r²SCAN predicts that Mg2LaCu2 (space group I4/mmm) (on the lattice of Mg2LaPt2) has an average nearest-neighbor distance of 2.747 Å and an average distance from the Cu site to its 5 nearest neighbors of 2.719 Å.
HSE gives ZnCdSn2P3Sb (space group P1) an atomic volume of 26 Å^3/atom.
GGA-PBEsol predicts that V2IrC (space group R3m) has a formation energy of -0.6 eV/atom.
r²SCAN predicts that PdAuIn2 (space group P-3m1) has a formation energy of -0.4 eV/atom.
GGA-PBEsol gives Ti2SnGeO8 (space group Cmmm) an atomic volume of 11 Å^3/atom.
PET-OMat-S (machine-learned potential) gives V5Al (space group P4/mmm) a B0 of 157 GPa.
AM05 gives SrCaAgAs (space group F-43m) an atomic volume of 25 Å^3/atom.
AM05 predicts that MgCdZnS3 (space group P1) has a hole eff. mass (directional harmonic avg.) of 0.460 m_e.
Measurements on unstrained KNbO3 (P4mm) find a volume of 12.98 Å³/atom (diffraction). GGA-PBEsol predicts that KNbO3 (space group P4mm) (-4.5% uniaxial strain along [001]) has an atomic volume of 12 Å^3/atom.
SOGGA11 gives In3GaSbAs3 (space group Amm2) a lowest optical phonon frequency at Γ (imaginary shown as negative) of 14.76 cm⁻¹.
HSE gives SrCdSi (space group P6_3/mmc) an atomic volume of 27 Å^3/atom.
In the lab, SrO (Fm-3m) shows a shear modulus of 59 GPa (rocksalt), a Young's modulus of 143 GPa (cubic, 293 K, polycrystal average from single-crystal data), a C11 of 160.1 GPa (cubic, single crystal, 300 K), a C12 of 45 GPa (NaCl type, single crystal, 298 K) and a C44 of 55.6 GPa (298 K). GGA-PBEsol predicts that NaCl-type SrO has a G_Hill of 59.46 GPa, a VRH-averaged elastic modulus E of 147.3 GPa, a C11 of 185.5 GPa, a C12 of 47.95 GPa and a C44 of 53.95 GPa.
BLYP gives VBiO5 (space group C2/c) (remark: doubtful: it includes the strain energy of another functional's geometry) a formation energy of -1.5 eV/atom.
PET-MAD-S 1.6 (machine-learned potential) predicts that SrMg2As2 (space group I4/mmm) (remark: without LO-TO splitting) has a highest phonon wavenumber at q = 0 (without LO–TO splitting) of 325 cm⁻¹.
Experimentally, unstrained GaSb (F-43m) has a density of 5.6137 g/cm³ (single crystal, 298 K). Experimentally, unstrained GaSb (zincblende, F-43m) has a = 6.12 Å (293 K). r²SCAN predicts that zinc-blende GaSb (space group F-43m) (+0.8% biaxial strain in the (111) plane) has a unit-cell edge length a of 6.157 Å, a theoretical density of 5.449 g/cm³, an average nearest-neighbor distance of 2.657 Å, a shortest Sb–neighbor distance in the first coordination shell of 2.657 Å, a longest center-to-vertex distance in the Sb coordination polyhedron of 2.669 Å and an out-of-plane strain normal to (111) of -0.350 %.
GGA-PBEsol predicts that InSiCN (space group P3m1) has a static dielectric constant κ of 11.
HSE gives LiAlI4 (space group I-4) (-1.5% biaxial strain in the (100) plane) a calculated smallest direct gap of 4.951 eV, a strain energy per atom of 0.635 meV/atom and a half-trace of the in-plane stress tensor (compression negative) of -0.163 GPa.
PBEsol+SOC predicts that Ba4MnZn3Ge4 (space group I-42m) has a density of states N(E) averaged over approximately EF ± 0.4 eV of 0.312 states/eV per atom, a maximum local spin moment of 3.720 μB and a maximum on-site orbital magnetic moment (absolute value) of 0.017 μB.
r²SCAN predicts that BaScSiF (space group P4/nmm) (remark: without LO-TO splitting) has a highest phonon wavenumber at q = 0 (without LO–TO splitting) of 318 cm⁻¹.
HSE gives Ga2Al2B3P7 (space group Imm2) a me* of 0.34 m_e.
GGA-PBEsol gives LaNi2Ga (space group R-3m) a B0 of 93 GPa.
vdW-DF2 gives LiAuO2 (space group Cmcm) a me* of 0.88 m_e.
EAM (force field) predicts that W (space group Pm-3n) (+2.4% biaxial strain in the (110) plane) has a strain energy per atom of 18.35 meV/atom and a half-trace of the in-plane stress tensor (compression negative) of 8.309 GPa.
HSE predicts that TaZrCrRu (space group P4mm) (on the lattice of TaNbCrRu) has a density of states N(E) averaged over approximately EF ± 0.2 eV of 0.362 states/eV per atom, a spin polarization near the Fermi level of -66.03 % and a maximum local spin moment of 1.637 μB.
r²SCAN predicts that Mn2SnS4 (space group Cmmm) (remark: without LO-TO splitting) has a highest phonon wavenumber at q = 0 (without LO–TO splitting) of 307 cm⁻¹.
r²SCAN predicts that TiSi4C5 (space group I-4) has a formation energy of -0.3 eV/atom.
HSE predicts that VCoGe (space group P63/mmc) (remark: without LO-TO splitting) has a highest phonon wavenumber at q = 0 (without LO–TO splitting) of 307 cm⁻¹.
HSE predicts that γ''-NbNi3 (+1% uniaxial strain along [110]) (remark: without LO-TO splitting) has a highest phonon wavenumber at q = 0 (without LO–TO splitting) of 256 cm⁻¹.
GGA-PBEsol gives Li3Nb2VCo3Al3 (space group Imm2) (remark: doubtful) a hole eff. mass (directional harmonic avg.) of 0.372 m_e.
HSE predicts that Pt2AgGa2 (space group P-3m1) has an atomic volume of 17 Å^3/atom.
GGA-PBEsol predicts that Ti6C (space group Cmmm) (on the lattice of Ti6O) has an electrical resistivity at 300 K of 68 μΩ·cm.
r²SCAN gives AgInC4N4 (space group P-43m) an atomic volume of 26 Å^3/atom.